| compound | symmetry | system | experiment | theory | result |
|---|---|---|---|---|---|
| EuTe | P63/mmc | - | - | r²SCAN+U, with Eu²⁺ and U = 5 eV | position of the lowest unoccupied 4f level (r2SCAN+U) 9.2 eV; r2SCAN+U energy of the highest occupied 4f state -1.2 eV |
| Cs2PbCu4S4 | C2/m | - | - | r2SCAN | ρ 5.62 g/cm³; energy relative to competing phases 48 meV/atom; atomisation energy per atom 3.53 eV atom⁻¹ |
| MnO | P63/mmc | - | MnO (rock-salt, Fm-3m): ordered moment 4.7 μB (for Mn) | r²SCAN+U+rVV10 | largest local moment 4.23 Bohr magnetons; saturation magnetisation μ_0M_s 0.00 T; energy gain of the FM state over the most stable alternative spin configuration -94 meV per magnetic atom |
| YMgPt2Sn | P3m1 | - | - | PBE | magnetization M 0.00 μB/atom |
| Mg2Co3Zn | P63/mmc | - | - | r2SCAN | largest local moment 1.67 Bohr magnetons; saturation magnetisation μ_0M_s 0.60 T; modulus of the electron spin polarization P(EF) 35 %; energy gain of the FM state over the most stable alternative spin configuration 16 meV per magnetic atom |
| AuSbF8 | P-1 | - | - | r²SCAN+D4 | calculated direct band gap 2.56 eV |
| MgS | F-43m | - | - | HSE06 | calculated VBM–CBM gap 4.53 eV |
| CH3NH3SnI3 | R3m | - | - | r2SCAN | volume per atom 21.3 Å³ per atom |
| CuWO3F2 | Cc | - | - | r2SCAN | calculated VBM–CBM gap 1.94 eV |
| MgZnS2 | I-42d | - | - | PBE | E_f -1.12 eV atom⁻¹ |
| calcite-type AlBO3 | - | - | - | PBE0 | calculated direct band gap 8.87 eV; ρ 3.61 g/cm³; energy relative to competing phases 24 meV/atom |
| TiRhP | Pnma | - | - | r2SCAN | ρ 7.36 g/cm³; energy relative to competing phases -180 meV/atom; atomisation energy per atom 5.75 eV atom⁻¹; DOS(EF) 0.14 per eV per atom |
| D019 ZrNi3 | - | - | - | r2SCAN | E_f -0.44 eV atom⁻¹ |
| I | C2/m | no spin | I (Cmce): volume 42.63 Å³/atom (diffraction) | r²SCAN+D3 | volume per atom 42.2 Å³ per atom |
| Ba2Mn2SnSb3 | Immm | - | - | r2SCAN | largest local moment 4.18 Bohr magnetons; saturation magnetisation μ_0M_s 0.00 T; modulus of the electron spin polarization P(EF) 0.0 %; energy gain of the FM state over the most stable alternative spin configuration -307 meV per magnetic atom |
| NaCaSb | F-43m | - | - | evGW0 from PBE | evGW0 direct band gap 2.80 eV |
| Na2BaTiO4 | I-42m | - | - | r2SCAN | ρ 4.04 g/cm³; energy relative to competing phases 7 meV/atom; atomisation energy per atom 5.26 eV atom⁻¹ |
| Cs3AuSe | Cmcm | - | - | PBE | E_f -0.73 eV atom⁻¹ |
| P2O5 | C2 | - | - | r²SCAN+rVV10 | magnetization M 0.00 μB/atom |
| BiCoO3 | Pnma | - | BiCoO3 (tetragonal perovskite, P4mm): band gap 1.7 eV (powder, soft X-ray emission and absorption) | PBEsol+DMFT at 600 K, paramagnetic | largest unscreened (instantaneous) local moment along one axis within DMFT 3.72 Bohr magnetons; largest long-time local moment (z component, paramagnetic DMFT) 3.7 Bohr magnetons; DMFT band gap in the paramagnetic phase 2.5 eV |
| K2CdSn | Cmcm | - | - | r2SCAN | E_f -0.29 eV atom⁻¹ |
| Na2C2O5 | P21 | - | - | PBEsol | ρ 2.35 g/cm³ |
| Li7AsTe2 | Cmcm | - | - | HSE06 | calculated VBM–CBM gap 2.33 eV |
| Cs4Au2(CN)Cl | R3m | - | - | HSE06 | calculated VBM–CBM gap 3.88 eV |
| CaCdS2 | P3m1 | - | - | r2SCAN | magnetization M 0.00 μB/atom |
| NaFeAs | P4/nmm | - | - | PBEsol | E_f -0.30 eV atom⁻¹ |
| BaAl2Si2O8 | P-3 | - | BaAl2Si2O8 (celsian, monoclinic, C2/c): density 3.4 g/cm³ | r2SCAN | ρ 3.28 g/cm³; energy relative to competing phases -47 meV/atom; atomisation energy per atom 6.45 eV atom⁻¹ |
| LiBaSrPt3 | R3m | - | - | r²SCAN+rVV10 | ρ 11.13 g/cm³; energy relative to competing phases 43 meV/atom; DOS(EF) 0.62 per eV per atom |
| V(OH)2 | P-3m1 | - | - | r²SCAN+U+rVV10 | volume per atom 8.2 Å³ per atom |
| LiPO3 | C2221 | - | LiPO3 (monoclinic, P2/c): formation enthalpy -1254.8 kJ/mol (298 K) | HSE06 | E_f -2.36 eV atom⁻¹ |
| K2PdBr5 | P4/mmm | - | - | HSEsol | magnetization M 0.00 μB/atom |
| Rb2NaYF6 | I4/m | - | - | r²SCAN+rVV10 | r2SCAN (∂p/∂T)_V at 300 K 3.58 MPa/K |